{"compound": "Ga3AlN4", "space_group": "Pm", "system": "+4.5% shear strain between [010] and [001]", "method": "PBEsol", "calculated direct band gap [eV]": 2.246, "experimental value": "Ga3AlN4 (alloy, P63mc): band gap = 3.95 eV (film, 106 nm, 300 K, spectroscopic ellipsometry)"}
{"compound": "CuPtTe₂", "space_group": "P4/mmm, No. 123", "method": "r²SCAN", "remark": "doubtful: it includes the strain energy of another functional's geometry", "heat of formation [eV per atom]": -0.08}
{"compound": "KBiF4", "space_group": "Cmmm", "method": "PBEsol", "remark": "without LO-TO splitting", "highest optical phonon frequency at Γ [1/cm]": 441}
{"compound": "LaLiO₄V", "space_group": "P4/nmm, No. 129", "system": "FM ordering", "method": "HSE06", "net magnetic moment μ [μ_B/atom]": 0.14}
{"compound": "Mg₅O₆Zn", "space_group": "Cmmm, No. 65", "method": "PBEsol+D3(BJ)", "conduction-band effective mass [m_0]": 0.32}
{"compound": "AgO₃W", "space_group": "Pm3̄m, No. 221", "method": "PBEsol", "remark": "doubtful", "DOS near EF (about ±0.2 eV) [states/eV per atom]": 0.225}
{"compound": "Sb₂Te₃", "space_group": "R3̄m, No. 166", "system": "-3% isotropic strain within the (0001) plane", "method": "PBE+D3(BJ)", "volume per atom [Å³ per atom]": 30.6, "experimental value": "unstrained Sb2Te3 (R-3m): volume = 31.24 Å³/atom (diffraction)"}
{"compound": "GaS", "system": "sheet, +2.4% in-plane biaxial strain", "method": "RPBE", "CBM depth below vacuum [eV]": 4.51}
{"compound": "ordered Mg₀.₅Zn₀.₅O", "space_group": "Pmmn, No. 59", "system": "ε_[001] = +3.6%, uniaxial", "method": "PBE", "volume per atom [Å³ per atom]": 10.1}
{"compound": "Al₃As₅Ga₃Sb", "space_group": "P3m1, No. 156", "system": "-2% isotropic strain within the (0001) plane", "method": "PBEsol", "total energy per atom referenced to zero strain [meV/atom]": 9.201, "half-trace of the in-plane stress tensor (compression negative) [GPa]": -3.193}
{"compound": "BrClNi", "system": "sheet", "method": "SevenNet-l3i5 (machine-learned potential)", "average in-plane Young's modulus Y2D [N/m]": 41.03}
{"compound": "NdO₃V", "space_group": "Pm3̄m, No. 221", "method": "r2SCAN+rVV10", "DOS near EF (about ±0.2 eV) [states/eV per atom]": 1.449, "spin polarisation in the vicinity of the Fermi level [%]": 99.67, "highest spin moment of any atom [Bohr magnetons]": 3.083}
{"compound": "MgO₆Si₂Zn", "space_group": "R3, No. 146", "method": "rigid-ion Morse (force field)", "C44 [GPa]": 63.73, "ν_VRH": 0.322, "isotropic aggregate VP [km/s]": 8.249, "polycrystalline transverse sound velocity [km/s]": 4.229, "Debye temperature from elastic wave velocities [K]": 674.0}
{"compound": "Cd₃S₅SeZn₃", "space_group": "P3m1, No. 156", "method": "MACE-MPA-0 (machine-learned potential)", "bulk modulus B [GPa]": 54}
{"compound": "La₂O₆ScTi", "space_group": "P4/mmm, No. 123", "method": "revPBE", "DOS near EF (about ±0.2 eV) [states/eV per atom]": 0.446}
{"compound": "Co₁₁Ru", "space_group": "Pmm2, No. 25", "system": "-3% isotropic strain within the (001) plane", "method": "PBE", "net magnetic moment μ [μ_B/atom]": 1.40}
{"compound": "Na2Si2Se5", "space_group": "Cmcm", "method": "PBEsol", "maximum first-shell bond length around sodium [Å]": 3.143}
{"compound": "Ag₆CrGeS₈", "space_group": "Pm, No. 6", "system": "+2% isotropic strain within the (010) plane", "method": "PBEsol", "total energy per atom referenced to zero strain [meV/atom]": 4.061, "half-trace of the in-plane stress tensor (compression negative) [GPa]": 1.559}
{"compound": "Hf₂Si₄WZr", "space_group": "Pmm2, No. 25", "method": "RPBE", "calculated VBM–CBM gap [eV]": 0.00}
{"compound": "GeSb2Se2Te2", "system": "sheet", "method": "PBE", "average in-plane Young's modulus Y2D [N/m]": 79.33}
{"compound": "Zr4VN5", "space_group": "R-3m", "method": "PET-OMat-S (machine-learned potential)", "remark": "without LO-TO splitting", "highest optical phonon frequency at Γ [1/cm]": 521}
{"compound": "Al₃InO₈Zn₂", "space_group": "R3̄m, No. 166", "method": "PBE", "hole eff. mass (directional harmonic avg.) [m_0]": 1.786}
{"compound": "ordered Ge₀.₆₂₅Si₀.₃₇₅", "space_group": "P3m1, No. 156", "system": "+1% isotropic strain within the (0001) plane", "method": "PET-MAD-S 1.6 (machine-learned potential)", "total energy per atom referenced to zero strain [meV/atom]": 2.264, "half-trace of the in-plane stress tensor (compression negative) [GPa]": 1.654}
{"compound": "F₄FeLi", "space_group": "I4₁/amd, No. 141", "system": "under 7.5 GPa", "method": "PBE", "remark": "not the ground state", "ΔV/V0 [%]": -10.16}